We ran r²SCAN on Zn₃Y₂Ge in #26 and found that its net moment is 0.0 μB per atom. When arsenious sulfide in #14 is calculated with the study of doping limits (r²SCAN+rVV10, against HSE06's band edges), the n-type doping limit below the conduction-band bottom is 0.37 eV and the p-type doping limit above the valence-band top is 0.07 eV. We ran r²SCAN+rVV10 on NdZnAsO in P4/nmm (remark: 4f moments left out) and found that its net moment is 0.0 μB per atom. Experiment gives BaMnO3 (P63/mmc) an ordered moment of 1.31 μB (for Mn, 1.7 K, neutron powder diffraction). We ran r²SCAN on 2H-BaMnO3 in P63/mmc and found that its largest atomic moment is 2.39 μB, its magnetisation is 0.00 T and its lead of parallel spins over the best other order is -160 meV per magnetic atom. When BeCd₄S₅ in #82 is calculated with DD-RSH-CAM with spin-orbit coupling, the calculated excess of the least direct gap over the band gap by DD-RSH-CAM is 0.00 eV. We ran r²SCAN on SnPd₅P in #123 and found that its volume is 16 Å³ per atom. We ran r²SCAN, against HSE06's band edges on the Alᵢ defect in Sn₄Sr₄O₁₁ in #1 and found that its defect's deepest level, from the nearer band edge is 0.85 eV. When a (201̄) slab of Au₅Ag in #8 is calculated with r²SCAN, the surface energy is 0.9 J/m². When hexagonal germanium(IV) oxide (gap: HSE06) is calculated with the Bethe-Salpeter equation (on r²SCAN's bands), the binding energy of the lowest singlet exciton by the Bethe-Salpeter equation is 0.706 eV, the height of the first bright exciton above the lowest singlet is 0.000 meV, the separation of the lowest singlet from the first that isn't dark is 0.000 meV, the total oscillator strength of the first bright exciton is 0.23 per nm³, the best-polarised oscillator strength of the first bright exciton is 0.4 per nm³ and the height of the lowest singlet exciton above the lowest triplet is 269.1 meV. When Pb₂AlHf₅ in #140 is calculated with r²SCAN, the energy of formation is -0.3 eV per atom. When Sr4ZrSn5O16 in Cm is calculated with r²SCANh, the calculated band gap is 3.6 eV. We ran r²SCAN+rVV10 on a (100) slab of Al₂K₇Sb₅ in #11 and found that its surface energy is 0.3 J/m². We ran r²SCAN+U+rVV10 on CuMn2O5 in C2/c and found that its shear modulus is 100 GPa and its Young's modulus is 258 GPa. When TaNb2W2 in Cmcm is calculated with r²SCAN+rVV10, the energy of formation is 0.0 eV per atom. We ran r²SCAN on a (0001) slab of AlSiPo in #166 and found that its ionization potential is 4.7 eV. When Nb₂Ta₂Ti in #139 is calculated with GGA-PBEsol, the energy of formation is 0.0 eV per atom. When a (511) slab of Ir₂Hf in #65 is calculated with r²SCAN, the surface energy is 2.8 J/m². We ran an estimate of Ce³⁺'s light (PBEsol ΔSCF and a learned potential's force constants, scaled to measurement) on GdTl₃I₆ in #14 and found that its estimated energy of Ce³⁺'s 5d-4f emission is 3.12 eV. We ran r²SCAN on OsNbSi in #62 and found that its energy of formation is -0.6 eV per atom. When ZnSr₂AsP in #59 is calculated with DD-r²SCANH with spin-orbit coupling, the calculated band gap is 1.0 eV. When delafossite silver aluminium oxide in #166 is calculated with r²SCAN, the density is 6.29 g/cm³, the energy above competing phases is -59 meV/atom and the cohesive energy is 5.22 eV/atom. We ran r²SCAN on Sn₄Ag₄Ba₃ in #71 and found that its bulk modulus is 45 GPa. As measured, Fe3B (tetragonal, I-4) has a density of 7.3 g/cm³ (theoretical density). We ran r²SCAN on o-triiron boride and found that its density is 7.47 g/cm³, its energy above competing phases is 21 meV/atom, its cohesive energy is 5.20 eV/atom and its states at Fermi level is 0.42 per eV per atom. We ran HSE on WAl₂O₆ in #162 (element: Li) and found that its mean binding energy of Li in the voids is 1.23 eV, its mean voltage on filling with Li is 1.23 V, its swelling on filling with Li is 11.3 % and its calculated band gap once filled with Li is 1.88 eV.